CuTa$_2$O$_6$ (P4$_2$/mnm), -3% uniaxial deformation along [110] by r2SCAN meta-GGA → V/N 11.3 Å³ per atom
K$_5$CuO$_2$Te (P4/mmm) by MACE-MPA-0 (machine-learned potential) → V/N 29.5 Å³ per atom
SnTi$_3$C$_2$Se$_2$ (P3m1), at 2 gigapascals by N12 → V/N 14.3 Å³ per atom
KYNi$_6$O$_8$ (R$\bar{3}$) by PBE+U → V/N 11.8 Å³ per atom
Pt$_3$AgIn$_2$ (P4/mmm) by r2SCAN meta-GGA → V/N 17.2 Å³ per atom
CuWS$_4$ (P2/c), at 6 gigapascals by DFT (PBEsol) → V/N 15.5 Å³ per atom
ordered Si$_{0.75}$Ge$_{0.25}$C (Amm2), at 12 gigapascals by GFN1-xTB (tight binding) → V/N 11.4 Å³ per atom
C$_4$N$_5$S$_3$ (P$\bar{1}$) by HSE06+D3(BJ) → V/N 13.5 Å³ per atom; vs measured: volume = 14.26 Å³/atom (293 K, diffraction)
Mn3PtPdNi7 (Pmmm), at 6 GPa by PET-OMat-S (machine-learned potential) → V/N 11.7 Å³ per atom
N (C222$_1$), at 0.5 gigapascals by r²SCAN+D3(BJ) → V/N 17.9 Å³ per atom
Sr$_4$TlV$_3$O$_{12}$ (I4/mmm) by PBE+U → V/N 12.9 Å³ per atom
LiMgLa2Ru2Si4 (C222), -1.5% biaxial strain in the (001) plane by vdW-DF2 → V/N 19.4 Å³ per atom
FeCoNi$_3$ (R3m), at 4 gigapascals by DFT (PBEsol) → V/N 10.3 Å³ per atom
MgHg$_3$Se$_3$Te (P3m1), +3% equibiaxial strain in (11$\bar{2}$0) by MS0 → V/N 30.7 Å³ per atom
DyNb$_2$Al$_4$ (I4/mmm) by r2SCAN meta-GGA → V/N 18.5 Å³ per atom
Ta3SnC (Cmcm) by DFT (PBEsol) → V/N 15.8 Å³ per atom
Si (Pm$\bar{3}$m) by WC → V/N 16.1 Å³ per atom; vs measured: Si (Fd-3m): volume = 20.02 Å³/atom (298 K, diffraction)
UO$_3$ (P6/mmm) by r²SCAN+rVV10 → V/N 13.5 Å³ per atom; vs measured: UO3 (Pm-3m): volume = 17.82 Å³/atom (diffraction)
LiSc2OsO6 (P21/c) by DFT (PBEsol) → V/N 10.4 Å³ per atom
Ga$_2$NSb (P3m1), at 5 gigapascals by DFT-LDA → V/N 17.0 Å³ per atom
F6NaRhSr (No. 149), +1.6% biaxial strain in the (0001) plane by r2SCAN meta-GGA → V/N 15.2 Å³ per atom
YScN$_2$ (C2), +2% equibiaxial strain in (010) by DFT (PBEsol) → V/N 13.2 Å³ per atom
Rh$_5$CuAl$_6$ (Cmmm) by r²SCAN+rVV10 → V/N 13.1 Å³ per atom
V$_3$Re$_5$ (P4/mmm) by PET-OMat-S (machine-learned potential) → V/N 14.3 Å³ per atom